First-principles data

We ran PBEsol+SOC on Ca2 O6 Ru1 Zn1 [I4/m] (with the lattice vectors of Sr2RuZnO6) and found that its magnetic moment per atom is 0.20 μ_B/atom.
We ran SevenNet-0 (machine-learned potential) on NbMo2Ru9 [P-3m1] and found that its ΔE_f is -0.10 eV per atom.
We ran MACE-MPA-0 (machine-learned potential) on Na2 O6 Te1 Ti1 [R3] and found that its ΔE_f is -2.11 eV per atom.
When B1 Ga1 Li2 O4 [I-4] is calculated with DFT-HSE06, the theoretical E_g^dir is 6.770 eV.
We ran DFT-PBEsol on Ac1 H1 Na1 Sb1 [P-6m2] (-1% uniaxial strain parallel to [0001]) and found that its average volume per atom is 22.7 Å^3/atom.
We ran r2SCAN-L on Fe1 Nb1 O4 [F222] and found that its highest spin magnetic moment among all atomic sites is 3.804 Bohr magnetons.
When SrCuSi3 [I4mm] is calculated with DFT-PBEsol, the B_0 is 87 GPa.
We ran r2SCAN+SOC on F1 Gd1 S1 [P4/nmm] and found that its highest spin magnetic moment among all atomic sites is 6.702 Bohr magnetons and its maximum magnitude of the site-projected orbital moment is 0.006 Bohr magnetons.
When Ca3LaFe4C4 [I4mm] (-1.5% biaxial strain in the (100) plane) is calculated with DFT-HSE06, the theoretical band gap is 0.00 eV.
When InTaO4 [Cmmm] (+1% uniaxial strain along [100]) is calculated with DFT-r2SCAN, the average volume per atom is 12.5 Å^3/atom. In experiments on unstrained InTaO4 (P2/c), the volume is 11.98 Å³/atom (diffraction).
We ran MACE-MPA-0+D3(BJ) (machine-learned potential) on Hf2 S10 Sn3 [P-3m1] and found that its ΔE_f is -1.01 eV per atom.
When RbK2TlI4 [P2/m] is calculated with vdW-DF-cx, the theoretical E_g^dir is 3.579 eV.
When As1 B3 P1 Sb1 [P3m1] (under 8 GPa pressure) is calculated with PET-MAD-S 1.6 (machine-learned potential), the average volume per atom is 13.7 Å^3/atom.
When As2 Cu1 In3 Se2 [P-4m2] is calculated with DFT-r2SCAN, the D_calc is 5.592 g/cc, the mean nearest-neighbour (NN) spacing is 2.559 angstrom, the a is 4.247 angstrom, the unit cell dimension c is 11.78 angstrom and the ⟨d_NN⟩ (In site, 4-fold coordination) is 2.634 angstrom.
We ran DFT-HSE06 on B1 P1 [R-3m] and found that its theoretical E_g^dir is 3.349 eV. Experimentally, B1 P1 (F-43m) has a smallest direct gap of 4.25 eV (film, photo- and electroreflectance).
When Co2 Te1 Y2 [P-6m2] is calculated with DFT-HSE06 (remark: doubtful), the ΔE_f is -0.77 eV per atom.
We ran DFT-PBEsol on Lu2 S1 [P63mc] and found that its B_0 is 76 GPa.
When Al3PSb2 [P3m1] (on the lattice of Ga3PSb2) is calculated with DFT-r2SCAN, the mean nearest-neighbour (NN) spacing is 2.518 angstrom and the ⟨d_NN⟩ (Al site, 4-fold coordination) is 2.565 angstrom.
When Al1 Ga1 In2 N4 [R3m] is calculated with GW (G0W0@r2SCAN), the theoretical E_g^dir is 1.439 eV.
We ran DFT-HSE06 on Mg1 Pb1 S3 Sn1 [Imm2] and found that its theoretical band gap is 0.74 eV.
We ran DFT-PBEsol on As1 La2 S1 [P4/mmm] and found that its B_0 is 80 GPa.
When H2 Hf1 Se1 [Pmn21] (-2% uniaxial strain parallel to [100]) is calculated with DFT-PBEsol, the average volume per atom is 11.4 Å^3/atom.
When Ag1 Cd1 Cu1 Se2 Si1 Te2 [P1] is calculated with MACE-MPA-0 (machine-learned potential), the modulus of rigidity (Hill average) is 15.47 GPa, the E_Hill is 41.59 GPa, the highest zone-center phonon frequency of the computed cell is 339.7 1/cm, the alloy formation enthalpy from the C2 parent compounds Cu2CdSiSe2Te2 and Ag2CdSiSe2Te2 is 1.052 meV/atom, the ν_H is 0.344 and the polycrystalline longitudinal elastic wave velocity v_l is 3.461 km/s.
We ran DFT-HSE06 on Ca1 In4 Sb2 [R-3m] and found that its lowest zone-center optical phonon frequency (negative if imaginary) is 24.50 1/cm.
We ran r2SCAN+rVV10 on Pb3 Se4 Sn1 [C2/m] and found that its average volume per atom is 28.4 Å^3/atom.
When Al1 Cd3 Ga2 Ir6 [Cmmm] is calculated with DFT-PBEsol, the ΔE_f is -0.20 eV per atom.
We ran DFT-r2SCAN on Nb8Mn [I4/mmm] and found that its D_calc is 8.583 g/cc, its mean nearest-neighbour (NN) spacing is 2.757 angstrom, its a is 9.765 angstrom, its unit cell dimension c is 3.239 angstrom and its ⟨d_NN⟩ (Mn site, 8-fold coordination) is 2.722 angstrom.
We ran SevenNet-l3i5+D3(BJ) (machine-learned potential) on H2P2ZrO6 [P-3m1] and found that its average volume per atom is 13.0 Å^3/atom. Experiment gives H2P2ZrO6 (P-3m1) a volume of 12.89 Å³/atom (diffraction).
We ran PET-MAD-S 1.6 (machine-learned potential) on Al2 Y3 Zn1 [P4/mmm] (remark: without LO-TO splitting) and found that its top zone-centre optical mode is 241 1/cm.
When Cd3HgZn2Te6 [Cm] is calculated with Stillinger-Weber (force field), the average volume per atom is 32.0 Å^3/atom.
We ran DFT-r2SCAN on L21 HfAu2In (remark: without LO-TO splitting) and found that its top zone-centre optical mode is 125 1/cm.
We ran DFT-r2SCAN on As1 Fe2 P1 Sr1 [I4mm] (remark: without LO-TO splitting) and found that its top zone-centre optical mode is 420 1/cm.